Calculated properties

Formula & Space group & System & Theory & Remark & Result & experimental value \\
\hline
3R-CaSi2 & R-3m & at 1 GPa & PBEsol & - & electronic DOS in a window of about ±0.2 eV centered on the Fermi energy 0.252 states/eV per atom; mean magnitude of the group velocity on the Fermi surface 4.091 10⁵ m/s; free-carrier plasma energy averaged over all directions 2.453 eV; intraband plasma frequency ω$_p$ (E ∥ c) 2.930 eV; direction-averaged ρλ 37.24 10⁻¹⁶ Ω m²; ab-plane ρ × λ 38.59 10⁻¹⁶ Ω m² & - \\
perovskite barium tin oxide & - & at 5 GPa & PBE+D3(BJ)+SOC & - & electron effective mass 0.13 mₑ & BaSnO3 (Pm-3m): electron mass = 0.4 m_e (film, 298 K, from thermopower versus carrier density, La-doped, thermopower modulation) \\
CsCl-type RuZr & - & - & PBE & - & electronic DOS in a window of about ±0.2 eV centered on the Fermi energy 0.314 states/eV per atom; mean magnitude of the group velocity on the Fermi surface 6.586 10⁵ m/s & - \\
Ni$_2$TlS$_2$ (nickel thallium sulfide) & I4/mmm, tetragonal & - & PET-OMAD-S (machine-learned potential) & - & B$_0$ 56 GPa & - \\
ScAl$_2$N$_3$ (scandium aluminum nitride) & P3m1, trigonal & - & PBEsol & - & elastic stiffness c33 374.2 GPa; elastic stiffness c44 27.94 GPa; Voigt-Reuss-Hill Poisson ratio ν$_{VRH}$ 0.346; longitudinal sound speed in the polycrystalline material 8.782 km/s; transverse elastic wave velocity in the polycrystal 4.259 km/s; Θ$_D$ (elastic) 627.6 K & - \\
fluorite cadmium(II) fluoride & Fm-3m, cubic & - & PBEsol+D3(BJ) & - & volume 12.8 Å³ per atom & volume = 13.03 Å³/atom (diffraction) \\
wurtzite zinc(II) oxide & P6$_3$mc, hexagonal & +1% biaxial strain in the (0001) plane & PBEsol & - & ε$_{zz}$ (z normal to the (0001) plane) -1.039 % & - \\
hcp Hf & P63/mmc & - & PBEsol & - & ab-plane ρ × λ 15.18 10⁻¹⁶ Ω m²; ρλ along the c-axis 11.27 10⁻¹⁶ Ω m² & - \\
half-Heusler SnCoV & - & - & LDA (VWN) & doubtful & hole conductivity effective mass (directional harmonic mean) 1.531 mₑ & - \\
NbMoN$_2$ (niobium molybdenum nitride) & Imm2, orthorhombic & - & PBEsol & - & mass density 8.775 g/cm³; mean distance to the closest neighbouring atom 2.180 Å; a 2.899 Å; b-axis length 5.662 Å; c 5.000 Å; mean distance d$_{avg}$ of the 6 nearest atoms from the Nb site 2.189 Å & - \\
K$_4$HI$_3$ & Pm-3m, cubic & - & AM05 & - & calculated band gap 3.05 eV & - \\
magnesia & Fm-3m, cubic & at 3 GPa & PBEsol & - & B$_0$ 170 GPa & MgO (rocksalt, Fm-3m) at ambient pressure: bulk modulus = 161.6 GPa (single crystal, ultrasonic resonance) \\
Ti-Ta-Cu compound TiTaCu$_2$ & Fm-3m, cubic & - & PBEsol & - & electronic DOS in a window of about ±0.2 eV centered on the Fermi energy 1.153 states/eV per atom; mean magnitude of the group velocity on the Fermi surface 2.077 10⁵ m/s; modulus of rigidity (Hill average) 28.60 GPa; Young's modulus E in the Hill approximation 81.38 GPa; elastic stiffness c11 187.7 GPa; elastic stiffness c12 170.1 GPa & - \\
Pb$_2$Si (lead silicide) & Fm-3m, cubic & - & LDA & - & volume 28.0 Å³ per atom & - \\
K4H3Br & Pm-3m & - & PBE & doubtful & hole conductivity effective mass (directional harmonic mean) 4.996 mₑ & - \\
C15 Ir$_2$Y & - & - & PBE & - & electronic DOS in a window of about ±0.2 eV centered on the Fermi energy 0.594 states/eV per atom & - \\